- ordered GaTe₀.₅Se₀.₅ [P6₃mc, hexagonal]: rev-vdW-DF2 shear modulus (Hill average) 16.19 GPa, Young's modulus (Hill average) 40.42 GPa, elastic constant C11 75.97 GPa, elastic constant C12 18.81 GPa, elastic constant C13 9.99 GPa
- fluorite-type Al₂Cu [Fm3̄m, cubic], pressure: 20 GPa: PBEsol volume 14 Å³/atom [lab value: Al2Cu (I4/mcm) at ambient pressure: volume 14.96 Å³/atom (diffraction)]
- Ga1 Mn3 [Pm, monoclinic]: r²SCAN calculated band gap 0.0 eV [lab value: Ga1 Mn3 (tetragonal DO22, I4/mmm): band gap 0 eV (a metal, no gap)]
- B1 C1 Ga1 [P6̄m2, hexagonal]: PBE (remark: without LO-TO splitting) highest zone-center phonon 694 cm-1
- Cd2 K1 La1 O4 [P4/mmm, tetragonal]: PBE+D3 calculated band gap 0.0 eV
- Ge2 Mn2 Se3 Te1 [Pm, monoclinic]: SCAN calculated band gap 0.0 eV
- BaSrTi2O6 [Pm]: PBEsol electron effective mass 0.63 m_e
- AlPO4 [I-4]: AM05 (remark: without LO-TO splitting) highest zone-center phonon 1056 cm-1
- Li2 Nb1 O6 Ta1 [R3, rhombohedral], +2.25% (101̄0) biaxial strain: PBEsol (remark: doubtful) electron effective mass 2.38 m_e
- Ca2Bi2Se5 [P-3m1]: LDA (VWN) electron effective mass 0.18 m_e
- Ba1 Ge2 Ni2 [I4/mmm, tetragonal]: PBE calculated band gap 0.0 eV
- ordered Mg₀.₅Zn₀.₅Cl₂, isolated sheet: PBE ionization potential 7.8 eV
- C1 Ge7 [P3m1, trigonal]: PET-OMAD-S (machine-learned potential) (remark: without LO-TO splitting) highest zone-center phonon 611 cm-1
- N7 Ti4 V3 [C2/m, monoclinic], under uniaxial strain of +2% in the [100] direction: r²SCAN lattice constant a 9.947 Å, lattice constant b 2.936 Å, lattice constant c 8.917 Å, density 5.667 g/cm³, mean distance to the nearest neighbour 2.058 Å, shortest distance from N to its first shell of neighbours 2.013 Å
- Ge1 Hf1 O8 Sn2 [Cm, monoclinic]: LDA (remark: doubtful: it includes the strain energy of another functional's geometry) formation energy -2.4 eV/atom
- HfSSe [P3m1]: rev-vdW-DF2 hole mass (harmonic mean over directions) 0.286 m_e, shear modulus (Hill average) 25.80 GPa, Young's modulus (Hill average) 62.61 GPa, elastic constant C11 130.3 GPa, elastic constant C12 25.52 GPa
- B1 N3 Sc2 [P3̄m1, trigonal]: MACE-MPA-0 (machine-learned potential) volume 10 Å³/atom
- Ca1 Ga2 P2 [P6₃/mmc, hexagonal]: PBE (remark: without LO-TO splitting) highest zone-center phonon 315 cm-1
- As1 Ga3 Sb2 [Cc, monoclinic], Cc ordering: PBE (remark: doubtful: it includes the strain energy of another functional's geometry) energy relative to the Imm2 order -1.311 meV/atom
- Nb1 O2 [P4₂/mnm, tetragonal], keeping the TiO₂ lattice: PBE mean distance to the nearest neighbour 1.939 Å, mean distance from the Nb site to its 6 nearest neighbours 1.982 Å
- ScGe2SbTe5 [P3m1], -1.5% biaxial strain in the (0001) plane: rev-vdW-DF2 strain normal to the (0001) plane 1.236 %
- ordered InP₀.₂Sb₀.₈ [R3m, rhombohedral], under uniaxial strain of -2.25% in the [0001] direction: PBE (remark: doubtful) density of states within about 0.2 eV of the Fermi level 0.050 states/eV per atom
- Al1 As4 Ga1 In2 [Pm, monoclinic], under uniaxial strain of +1% in the [100] direction: PBEsol energy relative to the unstrained cell 0.695 meV/atom, uniaxial stress, positive in tension 0.880 GPa
- Ag1 Br5 Li4 [I4/mmm, tetragonal], pressure: 2 GPa: PET-MAD-S 1.6 (machine-learned potential) volume 20 Å³/atom